Computed values

compound  space group  case  functional  remark  result  experiment
(100)-oriented BaNi3P2 surface  C2/m, No. 12  19.8 Å thick film  MS-B86bl  -  electron work function 3.1 eV  -
CsKIn2Pb2  P4mm  -  r²SCAN-L  doubtful  near-Fermi-level density of states (DOS, window half-width ≈ 0.4 eV) 0.212 states/eV per atom  -
Hf2InN  R-3m, No. 166  B substituting for N, 1-in-7 replacement  r2SCAN meta-GGA  doubtful  substitution energy E_sub 1.4 eV  -
(110)-oriented Sc4PS4 surface  I4/m, No. 87  11.5 Å thick film  DFT (PBEsol)  -  surface energy per unit area 1.1 J/m2  -
A-type lanthanum oxide  -  S substituting for O (6-fold site), 1-in-18 replacement  r2SCAN meta-GGA  -  substitution energy E_sub 1.9 eV  -
Ta3Ru2Al  P4/mmm, No. 123  neutral Ta vacancy (next to 4 Al, 4 Ru and 4 Ta), periodic cell with 24 atoms  HSEsol  -  near-Fermi-level density of states (DOS, window half-width ≈ 0.4 eV) 0.472 states/eV per atom  -
ordered Sn0.6Ge0.3Si0.1  Cm, No. 8  neutral Sn vacancy (site 2 of 6), periodic cell with 30 atoms  r2SCAN meta-GGA  -  average outward displacement of the defect's nearest neighbors -0.504 Å; greatest distance moved by any host atom 0.597 Å  -
OsRuFe2P4  Pm, No. 6  -  r²SCAN+rVV10  doubtful: it includes the strain energy of another functional's geometry  ΔEf -0.4 eV per atom  -
(110)-oriented ordered Sr0.75Ca0.25S surface  P4/mmm, No. 123  14.7 Å thick film  HSE06 hybrid DFT  -  calculated energy gap 3.5 eV  -
ZnHg2S3  P1, No. 1  -  DFT-LDA  doubtful  direction-averaged hole mass mh (harmonic mean) 0.618 m_e  -
P4N3Cl11  R3, No. 146  Si substituting for N, 1-in-6 replacement  vdW-DF2  -  total spin moment ms of the cell 1.002 Bohr magnetons; largest atomic spin magnetic moment 0.234 Bohr magnetons  -
Cu2GaAlTe4  I-42m, No. 121  Li substituting for Cu, 1-in-8 replacement  HISS  -  calculated maximum gap around the Fermi energy 1.496 eV; calculated HOMO-LUMO gap 1.496 eV  Cu2GaAlTe4 (alloy, I-42d): band gap = 1.45 eV (nanostructure)
La2Ni2O5  C2/c, No. 15  -  PBEsol+DMFT  doubtful: the cells may be in different spin or electronic states, so their differences needn't come from the stated change  max. long-lived d moment (PM state) 1.799 Bohr magnetons; largest instantaneous d-shell magnetic moment 1.863 Bohr magnetons  -
GaSe2  -  sheet  vdW-DF2  -  electron affinity (EA) 4.2 eV  -
CaSb2S4  P1, No. 1  neutral S self-interstitial, periodic cell with 28 atoms  GW (G0W0 from PBEsol)  -  calculated maximum gap around the Fermi energy 1.626 eV; calculated HOMO-LUMO gap 1.626 eV  -
(10-10)-oriented MnNi3Ga2 surface  P-3m1, No. 164  10.5 Å thick film  r2SCAN meta-GGA  -  mean nearest-neighbour distance 2.425 Å; height difference between the highest and lowest nuclei in the film 9.391 Å; shortest interatomic distance 2.316 Å  -
(110)-oriented Zr2PdAl surface  P4/mmm, No. 123  10.6 Å thick film  HSE12s  -  calculated energy gap 0.0 eV  -
LuCuO3  Pnma, No. 62  -  r²SCAN+D3(BJ)-ATM  -  ΔEf -2.3 eV per atom  -
V6Cr5Al  C2/m, No. 12  Mn substituting for vanadium (next to 1 Al, 7 Cr and 6 V), 1-in-12 replacement  HSE06 hybrid DFT  -  near-Fermi-level density of states (DOS, window half-width ≈ 0.4 eV) 0.541 states/eV per atom  -
CaTlI3  P2_1/m, No. 11  sheet, layer count 3  HSE06 hybrid DFT  -  electron affinity (EA) 2.4 eV  -
Sc4CSb2  I4/mmm  -  HSE06 hybrid DFT  -  near-Fermi-level density of states (DOS, window half-width ≈ 0.4 eV) 0.644 states/eV per atom  -
Cd8SSeTe6  Cm, No. 8  -  evGW0@PBEsol  -  calculated maximum gap around the Fermi energy 0.885 eV; calculated HOMO-LUMO gap 0.885 eV  -
ZrTa3Ga2  Fmm2  (110) surface, 4.5 Å film  AM05  -  near-Fermi-level density of states (DOS, window half-width ≈ 0.2 eV) 0.783 states/eV per atom  -
ZrP2O6F2  P-3m1, No. 164  sheet, layer count 3  r²SCAN+D3(BJ)-ATM  -  energy of cleavage 0.2 J/m2  -